First-principles data

Calculations on the (100) surface of Ni2Ag3 (space group C2/m) (7.6 Å film) with DFT (PBEsol) yield a largest on-site spin moment of 0.320 μB.

Calculations on a Zn_In center in a sheet of Ga3InSe4 (1 in 4) with PBEsol+D3 (remark: doubtful: it includes the strain energy of another functional's geometry) yield an energy of substitution of 0.98 eV.

With rev-vdW-DF2, we obtain for TiMnO3-II a largest on-site spin moment of 4.133 μB. Measurements on it find an ordered moment of 3.9 μB (for Mn, 2 K, neutron diffraction).

Calculations on Hf3MoW2N6 (space group P-62m) with DFT (PBE) (remark: doubtful: it includes the strain energy of another functional's geometry) yield a formation energy per atom of -0.81 eV per atom.